Computed values

Formula; Space group; System; Theory; Result; observed
Ru2NiPt3Al6; Cm, No. 8; -; PET-OMat-S (machine-learned potential); average volume per atom 13.8 Å^3/atom; -
CdSe2O5; C2/c; (001) surface, 10.4 Å film; DFT (PBEsol); CBM depth below vacuum 3.47 eV; -
WMoC2; Pmm2; B substituting for C (next to 4 Mo and 2 W), 25% B; LAK; D(E) averaged from about 0.4 eV below to about 0.4 eV above E_F 0.319 states/eV per atom; -
monoclinic AlNbO4; C2/m, No. 12; -; DFT (PBEsol); "ρ_calc 4.330 g cm⁻³; mean nearest-neighbour distance 1.861 Å; a-axis length 12.15 Å; lattice constant b 3.767 Å; c lattice constant 6.471 Å; conventional unit cell angle β 107.8 °"; a = 12.156, b = 3.735, c = 6.489 Å (X-ray powder diffraction, on the paper's own axes)